Within PBEsol, α-tungsten carbide (P = 7.5 GPa) is found to have a volume of 10.1 Å³ per atom. Experiment gives WC (P-6m2) at ambient pressure a volume of 10.32 Å³/atom (diffraction).